Calculated properties

We ran PET-MAD-S 1.6 (machine-learned potential) on Ca3 Ga4 Si2 (C2/m, monoclinic) (uniaxial [100] strain of +2%) and found that its strain energy is 1.918 meV/atom and its uniaxial stress (tension positive) is 1.368 GPa. We ran WC on MnFeCoNi (Pmm2) (on the lattice of MnFePtNi) and found that its total magnetic moment per atom is 0.15 μ_B/atom. In the lab, unstrained MnFeCoNi (fcc, Fm-3m) shows a saturation moment per atom of 0.19 μB (as-cast, not at 0 K). We ran r2SCAN on Au6 In1 Sn1 (Cmmm, orthorhombic) (strained +0.75% in shear between [100] and [010]) and found that its density of states within about 0.2 eV of the Fermi energy is 0.346 states/eV per atom, its strain energy is 0.054 meV/atom and its shear stress is 0.120 GPa. When CdClI (C2/m) is calculated with r2SCAN+rVV10, the formation energy is -1.17 eV atom⁻¹. We ran AM05 on Rb2GeBr2I2 (I4/mmm) and found that its theoretical band gap is 1.16 eV. We ran PET-OMat-S (machine-learned potential) on Pd1 V3 (Pm-3m, cubic) and found that its V/N is 14.0 A^3/atom. When Pd1 V3 (Pm-3n) is measured, the volume is 14.07 Å³/atom (diffraction). When Co1 Fe3 Mn2 (C2/m, monoclinic) (+1.6% biaxial strain parallel to (001)) is calculated with MEAM (force field), the strain energy is 3.712 meV/atom and the mean biaxial stress (tension positive) is 2.962 GPa. When Al3Ga4N4As3 (Imm2) is calculated with MACE-MPA-0 (machine-learned potential) (remark: doubtful: it relaxed to a cell whose proportions differ from the given one's by over 8%), the formation energy is -0.41 eV atom⁻¹. When Ge1 Li1 Na1 O6 Te1 (R3, rhombohedral) is calculated with PET-MAD-S 1.6 (machine-learned potential), the V/N is 11.6 A^3/atom. When Nb3 S8 Ti1 (P-3m1, trigonal) (ε_biax = -3% in the (0001) plane, all other strains zero) is calculated with GFN1-xTB (tight binding) (remark: doubtful: it relaxed to a cell whose proportions differ from the given one's by over 8%), the density of states within about 0.4 eV of the Fermi energy is 0.915 states/eV per atom, the strain energy is 12.02 meV/atom and the mean biaxial stress (tension positive) is -4.816 GPa. We ran r2SCAN on Pb1 Pd8 Zn2 (C2/m, monoclinic) and found that its V/N is 15.4 A^3/atom. We ran PBEsol on Ba2 Co1 O6 Os1 (I4/mmm, tetragonal) (keeping the Sr2CoOsO6 lattice) and found that its ⟨dNN⟩ is 2.081 angstrom and its average nearest-neighbor distance at the 12-coordinate Ba site is 2.756 angstrom.